Simulation summary

Task: estimate the vdW-DF-C09 result for ordered Mg0.5Hg0.5Se (R3m) (biaxial ε_∥ = +0.8%, (0001) plane).
Answer: theoretical bandgap energy 0.36 eV

Q: What does DFT (PBE) give for Pb2SbNbO6 (Amm2) (+2% biaxial strain in (010), no Poisson relaxation)?
A: The mean distance to the closest neighbouring atom is 2.000 Å, the min. O–1NN distance is 1.827 Å and the first-shell O bond distance (max.) is 1.984 Å.

Q: What does SevenNet-0 (machine-learned potential) give for SrSc2HfO6 (P4/mmm) (remark: without LO-TO splitting)?
A: The top zone-centre optical mode is 827 cm^-1.

Task: estimate the DFT-LDA result for 2H-tungsten diselenide (P6_3/mmc) (-3.6% strain applied along the [0001] axis) (remark: without LO-TO splitting).
Answer: top zone-centre optical mode 313 cm^-1
In experiments on unstrained WSe2 (P63/mmc), the highest zone-centre phonon is 310 cm⁻¹ (resonant Raman scattering).

Task: estimate the DFT (PBEsol) result for ordered Ge1.5Si1.5N4 (Pm) (biaxial ε_∥ = -1%, (010) plane).
Answer: atomic volume 11.2 Å^3/atom

Task: estimate the r2SCAN+D3(BJ) result for AuHO (Aem2) (biaxial ε_∥ = -1.6%, (100) plane).
Answer: atomic volume 12.1 Å^3/atom

Task: estimate the DFT (PBE) result for Rb2GeS3 (C2/m) (biaxial ε_∥ = +0.5%, (100) plane).
Answer: E(ε) − E(0) -0.063 meV atom⁻¹ and average in-plane stress (σ_xx + σ_yy)/2 (tensile > 0) 0.148 GPa

Task: estimate the DFT (PBEsol) result for a freestanding sheet of GeBiSbTe4 (remark: doubtful).
Answer: ionization energy 5.13 eV